DFT results

Li3SbO4 [No. 215]
functional: GW (G0W0@PBE)
computed direct gap E_g,dir: 6.564 eV

α-LiAlO2 [R-3m], +1.6% uniaxial strain along [1-100]
functional: DFT (LDA)
computed direct gap E_g,dir: 6.002 eV

InSb3Se3Te3, freestanding sheet
functional: rVV10
computed direct gap E_g,dir: 0.824 eV

monoclinic In2Ge2O7, at 5 GPa
functional: DFT-PBE
computed direct gap E_g,dir: 2.056 eV
observed: In2Ge2O7 (C2/m) at ambient pressure: band gap 4.43 eV

wurtzite MgO [No. 186], +1.6% uniaxial strain along [0001]
functional: HSE06@PBE
computed direct gap E_g,dir: 5.116 eV
observed: unstrained MgO (Fm-3m): band gap 7.8 eV (direct)

NaCl-type KBr, at 1 GPa
functional: DFT (LDA)
computed direct gap E_g,dir: 4.480 eV
observed: KBr (Fm-3m) at ambient pressure: band gap 7.4 eV

rocksalt AlN, -1% uniaxial strain along [111]
functional: PBE+D3
computed direct gap E_g,dir: 5.658 eV
observed: AlN (F-43m): smallest direct gap 5.93 eV (film, spectroscopic ellipsometry)

CaH4ZnO4, sheet, +0.5% biaxial strain in its plane
functional: WC
computed direct gap E_g,dir: 2.992 eV

Pb3ICl5, freestanding sheet
functional: DFT-PBE
computed direct gap E_g,dir: 2.936 eV

GeSiN2O [No. 8], -1.2% uniaxial strain along [001]
functional: GLLB-SC
computed direct gap E_g,dir: 5.923 eV

hexagonal GeSb4Te7 [No. 164]
functional: DFT (LDA)
remark: doubtful: the gap is so narrow that the bands may be crossed or inverted
computed direct gap E_g,dir: 0.069 eV

AlBN2 [No. 187]
functional: DFT-HSE06
computed direct gap E_g,dir: 3.665 eV

GeBiSb3Te7 [P3m1], +1.5% biaxial strain in the (0001) plane, other dimensions held
functional: PBE0@PBE
remark: doubtful: the step to a band edge, which was taken from another method's bands, may not hold here
computed direct gap E_g,dir: 1.106 eV

Pb3ZrHf2O9 [No. 123], at 10 GPa
functional: GLLB-SC
computed direct gap E_g,dir: 4.578 eV

Mo2Se3Te [P3m1], +1% biaxial strain in the (0001) plane
functional: GW (G0W0@PBE)
computed direct gap E_g,dir: 1.374 eV
observed: Mo2Se3Te (alloy, P63/mmc): optical gap 1.42 eV (1 layer, photoluminescence peak)

SiO2 [No. 9]
functional: RPBE
computed direct gap E_g,dir: 5.728 eV
observed: SiO2 (P42/mnm): optical gap 8.75 eV (single crystal, 290 K, optical absorption threshold)